Computed values

Formula; Symmetry; Case; Method; Remark; Result; experiment
ScY2Ga2N5; R3m; -; DFT (PBEsol); -; cell volume per atom 14.5 A^3/atom; -
ordered ZnTe0.25S0.75; P63mc; -; DFT (PBEsol); -; bulk modulus B 69 GPa; -
BaCoNiAs2; I-4m2; lattice parameters set to BaCoNiP2 values; r2SCAN meta-GGA; -; "D(E) averaged from about 0.2 eV below to about 0.2 eV above EF 0.573 states/eV per atom; spin polarization ratio near the Fermi energy 10.61 %; maximum atom-resolved spin moment 1.123 μ_B"; -
Y2H2SeS3; Pm; -; rVV10; -; "hole effective mass (harmonic mean over directions) 0.578 mₑ; polycrystalline shear modulus in the Voigt-Reuss-Hill approximation 16.16 GPa; Hill Young's modulus EH 41.09 GPa; highest zone-center phonon frequency of the computed cell 2534 1/cm; energy relative to the composition-weighted average of YHSe2 and YHS2 in their Pmn21 forms 5.242 meV per atom; νH 0.271"; -
ScHfSbO6; P312; -; r2SCAN meta-GGA; -; cell volume per atom 12.1 A^3/atom; -
TiRuCu4; F-43m; -; PET-MAD-S 1.6 (machine-learned potential); without LO-TO splitting; ω_max(Γ) 390 1/cm; -
SrIrZn2; R3m; -; r2SCAN meta-GGA; -; formation energy -0.34 eV/atom; -
Ga2AlAsS3; Cm; -; TPSSh; -; computed electronic band gap 1.66 eV; -
Ta5Pd2; I4/mmm; (001) in-plane biaxial strain of +1.6%; MACE-MPA-0 (machine-learned potential); -; "total energy per atom referenced to zero strain 7.522 meV per atom; half-trace of the in-plane stress tensor (compression negative) 4.284 GPa"; -
Ga2AlP2As; I-4m2; at 3 GPa; DFT (PBEsol); -; "lowest zone-centre optic mode frequency (negative when imaginary) 79.09 1/cm; average κL at 300 K 30.07 W/(m K); 300 K lattice thermal conductivity (LTC) transverse to the c axis 32.95 W/(m K); average lattice thermal conductivity of the isotopically pure crystal at 300 K 30.53 W/(m K)"; -
KRb2P; Fm-3m; -; HSE06 hybrid DFT; -; "computed Eg (direct) 1.372 eV; hole effective mass (harmonic mean over directions) 1.164 mₑ"; -
LaPdAuZn; R3m; -; DFT (PBEsol); -; "C13 67.20 GPa; C33 114.5 GPa; C44 29.07 GPa; νH 0.344; longitudinal wave speed cL in a polycrystal 3.626 km/s; polycrystalline shear wave velocity 1.766 km/s"; -
Ba3Mg3AsP2H3; R3; -; MACE-MPA-0 (machine-learned potential); -; lowest zone-centre optic mode frequency (negative when imaginary) 63.33 1/cm; -
tungsten diarsenide; C2/m; (010) in-plane biaxial strain of +1.2%; DFT-LDA; -; D(E) averaged from about 0.2 eV below to about 0.2 eV above EF 0.417 states/eV per atom; -
tin dibromide; C2/m; under an applied pressure of 8 GPa; DFT-LDA; without LO-TO splitting; ω_max(Γ) 186 1/cm; -
Gd3AlC; Pm-3m; (001) in-plane biaxial strain of -3.6%; HSE06 hybrid DFT; -; computed electronic band gap 0.00 eV; -
WRu2Zn; P4/mmm; -; PET-OMat-S (machine-learned potential); -; bulk modulus B 219 GPa; -
Nd2Ir3Pt; R-3m; -; DFT-LDA; doubtful: it includes the strain energy of another functional's geometry; energy relative to the composition-weighted average of NdPt2 and NdIr2 in their Fd-3m forms 9.031 meV per atom; -
SiC3; P31m; -; GFN1-xTB (tight binding); -; computed electronic band gap 2.27 eV; -
tetragonal zircon bismuth vanadium tetraoxide; -; -; DFT (PBEsol); -; cell volume per atom 14.3 A^3/atom; volume = 14.63 Å³/atom (diffraction)
Hf3NbCN3; Pm-3m; -; DFT (PBEsol); -; formation energy -1.59 eV/atom; -
ZrCuAl2; P4/mmm; -; PET-MAD-S 1.6 (machine-learned potential); without LO-TO splitting; ω_max(Γ) 353 1/cm; -
TiPtCu4; F-43m; -; WC; -; formation energy -0.28 eV/atom; -
KTlS3; Cmc21; -; r2SCAN meta-GGA; -; "lattice parameter a 7.236 Å; lattice parameter b 10.20 Å; lattice constant c 7.322 Å; crystallographic density Dx 4.174 g/cc; average nearest-neighbor distance ⟨dNN⟩ 2.515 Å; d_min(K–first shell) 3.144 Å"; -